Simulation summary

1. SiC in Imm2, at 16 GPa: PET-MAD-S 1.6 (machine-learned potential) (remark: without LO-TO splitting) ω_max(Γ) 992 cm-1 [lab value: SiC (3-layer polytype, F-43m) at ambient pressure: highest zone-centre phonon = 795 cm⁻¹ (Raman)]
2. ε-Ti2N, biaxially strained by -3% in the (110) plane, cell otherwise fixed: GFN1-xTB (tight binding) (remark: without LO-TO splitting) ω_max(Γ) 440 cm-1